First-principles data

Fe5Mn2Ni (P4mm) by MACE-MPA-0 (machine-learned potential) => volume 11.7 Å³/atom
In3S6Sc (R32), R32 ordering, 50% unlike pairs by PBEsol => volume 21.7 Å³/atom
Ba2SrTa2O8 (R-3m) by HSE06 => density 6.336 g/cm³, mean distance to the nearest neighbour 2.007 Å, lattice constant a 6.086 Å, lattice constant c 20.89 Å, mean distance from the Ta site to its 4 nearest neighbours 1.848 Å
C3MoTaTi (P3m1), -1% [0001] uniaxial strain by r2SCAN => calculated band gap 0.00 eV
A15 PdV3, shear strain of +2.25% between the [001] and [110] directions by r²SCAN+D3(BJ) => calculated band gap 0.00 eV; vs measured: unstrained PdV3 (A15, Pm-3n): band gap = 0 eV (a metal, no gap)
MgSc3O (Cmmm) by optB86b-vdW (remark: doubtful: it includes the strain energy of another functional's geometry) => energy relative to the Pm-3m structure 18.58 meV/atom
HgMg2Se5Zn2 (I-4m2) by PET-OMat-S+D3(BJ) (machine-learned potential) (remark: without LO-TO splitting) => top optical phonon 334 cm-1
Co5NiSi6 (C2/m) by PBEsol => energy of formation -0.51 eV/atom
L12-ordered CoPt3, +1% [001] uniaxial strain by r2SCAN => density of states within about 0.2 eV of the Fermi level 0.804 states/eV per atom, mean Fermi velocity 4.199 10⁵ m/s, spin polarisation near the Fermi level -16.77 %, largest spin moment on one atom 2.208 μB; vs measured: unstrained CoPt3 (Pm-3m): ordered moment = 1.64 μB (for Co, polarized neutron diffraction)
AsHf6Sn2 (P-62m) by optB88-vdW => density of states within about 0.2 eV of the Fermi level 0.399 states/eV per atom
ordered Ge0.5Si0.5C (R3m), at 3 GPa by rev-vdW-DF2 => density of states within about 0.2 eV of the Fermi level 0.171 states/eV per atom
Hf4Au4BiSb3 (Fmm2) by r²SCAN+rVV10 (remark: doubtful: it includes the strain energy of another functional's geometry) => energy of formation -0.35 eV/atom
AlB2-type BaGa2 by HSE06 => volume 29.3 Å³/atom
C3H6O (P21/c), at 6 GPa by rVV10 => calculated band gap 3.36 eV
Ga3Se2Te2 (C2/m) by HSE06 => calculated band gap 0.00 eV
Ta4BC (P4/mbm) by r²SCAN+rVV10 => density of states within about 0.4 eV of the Fermi level 0.427 states/eV per atom
Pt7Sn (Fm-3m) by PET-OMat-S (machine-learned potential) => energy of formation -0.19 eV/atom
Al4Ba (I4/mmm), ε_biax = +1.5% in the (001) plane by LDA => density of states within about 0.2 eV of the Fermi level 0.311 states/eV per atom
TiV3Si2C6 (P3m1), on the lattice of TiMo3Si2C6 by r2SCAN => calculated band gap 0.00 eV
GaIn2Se2Te (Cm), -1% [100] uniaxial strain by HSE06+D3 => longest distance from Te to its first shell of neighbours 2.801 Å
CaCoIrLa (Amm2) by PET-OMat-S (machine-learned potential) => volume 24.1 Å³/atom
SbAl2B2As5 (R3m) by SCAN (remark: doubtful: it includes the strain energy of another functional's geometry) => energy of formation 0.08 eV/atom
CaPPd2Si (I4mm), +1% [100] uniaxial strain by MS0 => density of states within about 0.2 eV of the Fermi level 0.414 states/eV per atom
molybdenum disilicide (Cmcm) by PET-OMat-S (machine-learned potential) => energy of formation -0.27 eV/atom; vs measured: MoSi2 (I4/mmm): formation enthalpy = -137 kJ/mol (give or take 0.016, at 298 K, by combustion calorimetry)
zinc oxide (P3m1), ε_biax = +3.6% in the (0001) plane by PBEsol => volume 12.3 Å³/atom; vs measured: unstrained ZnO (P63mc): volume = 11.90 Å³/atom (293 K, diffraction)
D1a Ni4W by HSE12s => volume 11.2 Å³/atom; vs measured: volume = 11.67 Å³/atom (diffraction)
Cl6Rb2ScTl (P4/mmm) by rev-vdW-DF2 => energy of formation -1.89 eV/atom
zinc metasilicate (R32) by r2SCAN => energy of formation -2.29 eV/atom; vs measured: ZnSiO3 (phase not stated): formation enthalpy = -1262 kJ/mol
PtRu2Zr3 (P4/mmm), ε_biax = +3% in the (001) plane by r²SCAN-L => density of states within about 0.2 eV of the Fermi level 0.913 states/eV per atom, mean in-plane stress, positive in tension 3.898 GPa
ordered PtGe0.5Sn0.5 (Fdd2) by HSE12 => density of states within about 0.4 eV of the Fermi level 0.298 states/eV per atom
FeI4Li (P2/m) by LDA => net moment 0.71 μB/atom
MoSe6TaTi (P3m1) by rVV10 (remark: without LO-TO splitting) => top optical phonon 309 cm-1